Q: What does r²SCAN+D3(BJ) give for HfZr$_2$TaSe$_8$ [P2/m, No. 10] ([100] axis strained uniaxially by +0.8%)?
A: The lattice parameter a is 6.457 angstrom, the b is 3.684 angstrom, the unit cell dimension c is 12.37 angstrom, the D$_{calc}$ is 6.621 g cm⁻³, the ⟨d$_{NN}$⟩ is 2.642 angstrom and the shortest Se–neighbor distance in the first coordination shell is 2.611 angstrom.

Task: estimate the DFT (LDA) result for Co$_2$Ni [P$\bar{3}$m1, No. 164].
Answer: density of states within about 0.2 eV of the Fermi energy 0.965 states/eV per atom, mean carrier speed at the Fermi energy 3.279 10⁵ m/s, electron spin polarization in an energy window around E$_F$ -64.60 % and largest local spin magnetic moment μ$_{spin}$ 1.593 μB

Q: What does DFT-r2SCAN give for In$_5$GaP$_4$Sb$_2$ [Pmm2, No. 25]?
A: The calculated band gap E$_g$ is 0.21 eV.

Q: What does DFT-HSE06 give for In$_2$TeO$_6$ [Cmce, No. 64]?
A: The calculated smallest direct gap is 0.842 eV.

Task: estimate the DFT-r2SCAN result for Al4Se4TeS [Pmm2] (-1.5% biaxial strain in the (100) plane) (remark: doubtful).
Answer: electron effective mass 0.36 m₀

Task: estimate the DFT-HSE06 result for ordered Na$_{0.8}$Li$_{0.2}$I [R$\bar{3}$m, No. 166] ((11$\bar{2}$0) plane strained biaxially by +1%).
Answer: calculated band gap E$_g$ 4.64 eV

Q: What does MS-PBEl give for BiTiO3 [P63/mmc]?
A: The calculated band gap E$_g$ is 0.00 eV.

Q: What does MACE-MPA-0 (machine-learned potential) give for Ga4Al2N3AsP2 [R3] (+2.4% biaxial strain in the (0001) plane, other dimensions held)?
A: The elastic strain energy is 10.11 meV atom⁻¹ and the mean biaxial stress (tension positive) is 4.128 GPa.

Q: What does DFT (LDA) give for ScF3 [Pm-3m] (-1% uniaxial strain along [110])?
A: The mean atomic volume is 15.5 Å³ per atom.
When unstrained ScF3 (Pm-3m) is measured, the volume is 16.15 Å³/atom (300 K, diffraction).

Task: estimate the DFT (LDA) result for ordered Ba$_{0.25}$Ca$_{0.75}$O [Cmmm, No. 65] (under an applied pressure of 3 GPa).
Answer: mean atomic volume 14.6 Å³ per atom

Task: estimate the MACE-MPA-0 (machine-learned potential) result for Gd$_3$SnS [Pm$\bar{3}$m, No. 221] (remark: without LO-TO splitting).
Answer: highest optical phonon frequency at Γ 335 cm^-1

Q: What does PET-OMAD-S (machine-learned potential) give for corundum-type Ga$_2$O$_3$ (strained +2.25% in shear between [0001] and [11$\bar{2}$0])?
A: The elastic strain energy is 1.250 meV atom⁻¹ and the τ is 1.807 GPa.

Task: estimate the rVV10 result for C$_{24}$H$_{12}$F$_6$ [P$\bar{1}$, No. 2].
Answer: lattice parameter a 9.236 angstrom, b 9.802 angstrom, unit cell dimension c 9.984 angstrom, D$_{calc}$ 1.612 g cm⁻³ and ⟨d$_{NN}$⟩ 1.209 angstrom
As measured, it has a = 9.624, b = 9.777, c = 10.267 Å (single crystal, 293 K, single-crystal X-ray diffraction, on the paper's own axes).

Q: What does DFT-r2SCAN give for SnGeSi$_4$C$_4$ [Cm, No. 8] (-3.6% biaxial strain parallel to (010), zero out-of-plane strain)?
A: The ⟨d$_{NN}$⟩ is 1.911 angstrom, the shortest Ge–neighbor distance in the first coordination shell is 2.230 angstrom and the maximum first-shell Ge–neighbour separation r$_{max}$ is 2.245 angstrom.

Q: What does r²SCANh give for Ag$_{15}$P$_4$S$_{16}$Cl$_3$ [I$\bar{4}$3d, No. 220] ((110) plane strained biaxially by +1.5%)?
A: The calculated smallest direct gap is 2.450 eV.

Q: What does DFT-r2SCAN give for FeSi$_2$ [C2/m, No. 12]?
A: The mean atomic volume is 12.0 Å³ per atom.
Measurements on FeSi2 (P4/mmm) find a volume of 12.47 Å³/atom (diffraction).

Q: What does DFT-r2SCAN give for TiCrIrZn [F$\bar{4}$3m, No. 216] (up-up-down-down spin configuration)?
A: The net spin moment is 0.00 μB/atom.

Task: estimate the rVV10 result for SiH$_4$ [I$\bar{4}$3m, No. 217] (under an applied pressure of 1 GPa).
Answer: hole eff. mass (directional harmonic avg.) 1.020 m₀

Q: What does r²SCAN+rVV10 give for NiCoSn$_8$ [C222, No. 21] (remark: doubtful: it includes the strain energy of another functional's geometry)?
A: The heat of formation is -0.02 eV/atom.

Q: What does DFT-r2SCAN give for BaHgIn [C2/m, No. 12] (at the lattice parameters of BaZnIn)?
A: The density of states within about 0.2 eV of the Fermi energy is 0.623 states/eV per atom.

Task: estimate the DFT-r2SCAN result for V8O15 [P-1] (+2.25% uniaxial strain along [010]).
Answer: net spin moment 0.43 μB/atom

Q: What does DFT-r2SCAN give for Sc$_4$Pt$_2$PdNi [R$\bar{3}$m, No. 166] (under an applied pressure of 8 GPa)?
A: The mean atomic volume is 16.4 Å³ per atom.

Q: What does rev-vdW-DF2 give for AlGaS$_2$Se [Cmc2$_1$, No. 36] ((010) plane strained biaxially by +0.8%)?
A: The mean atomic volume is 21.0 Å³ per atom.

Task: estimate the DFT (LDA) result for CSe$_2$ [Pa$\bar{3}$, No. 205].
Answer: hole eff. mass (directional harmonic avg.) 1.214 m₀

Q: What does GW (G0W0@HSE06) give for Ti3Pt4Bi4 [I-42m] (-1% biaxial strain in the (100) plane)?
A: The calculated band gap E$_g$ is 0.72 eV.

Q: What does DFT-PBEsol give for Ce2AgAuSi2 [P3m1] (-1.5% uniaxial strain along [1-100]) (remark: doubtful: the average over energy may be far from the value at the Fermi level itself, and can even change the other way)?
A: The density of states within about 0.2 eV of the Fermi energy is 2.938 states/eV per atom.

Task: estimate the DFT-PBEsol result for an ultrathin sheet of WMoS$_3$Te (remark: doubtful).
Answer: IP 5.93 eV

Task: estimate the WC result for MnFe$_5$Pt$_2$ [I4/mmm, No. 139] (at the lattice parameters of MnFe$_5$Co$_2$).
Answer: density of states within about 0.2 eV of the Fermi energy 1.393 states/eV per atom, electron spin polarization in an energy window around E$_F$ -16.19 % and largest local spin magnetic moment μ$_{spin}$ 2.215 μB

Q: What does DFT (LDA) give for HfVSe3Te [Pm] (spins alternating (001) planes)?
A: The net spin moment is 0.06 μB/atom.

Q: What does GW (G0W0@PBEsol) give for BaSr$_3$O$_3$ [R3m, No. 160]?
A: The calculated band gap E$_g$ is 0.74 eV.

Task: estimate the PET-OMat-S (machine-learned potential) result for Cd$_3$Be$_5$Se$_4$Te$_4$ [R3m, No. 160] (remark: without LO-TO splitting).
Answer: highest optical phonon frequency at Γ 534 cm^-1

Q: What does DFT-r2SCAN give for Ni$_2$Au$_3$CuSn$_6$ [P$\bar{3}$1m, No. 162] ((0001) plane strained biaxially by +1%)?
A: The lattice parameter a is 7.266 angstrom, the unit cell dimension c is 5.275 angstrom, the D$_{calc}$ is 10.22 g cm⁻³, the ⟨d$_{NN}$⟩ is 2.645 angstrom, the shortest Au–neighbor distance in the first coordination shell is 2.637 angstrom and the maximum first-shell Au–neighbour separation r$_{max}$ is 2.889 angstrom.